Computed values

Task: estimate the AM05 result for SRO (I4/mcm) (-1% uniaxial strain parallel to [001]).
Answer: net moment 0.31 μB per atom
In the lab, unstrained SrRuO3 (orthorhombic distorted perovskite (GdFeO3 type), Pnma) shows a saturation moment per atom of 0.28 μB (high-field magnetization).

Q: What does LDA give for NiO (Cmcm)?
A: The net moment is 0.00 μB per atom.

Q: What does r2SCAN give for Sc3FeO (Pm-3m) (-1% biaxial strain in the (111) plane)?
A: The net moment is 0.23 μB per atom.

Q: What does HSE06+D3(BJ) give for MgVI4 (R-3m) (+3.6% uniaxial strain along [11-20], other dimensions held)?
A: The net moment is 0.50 μB per atom.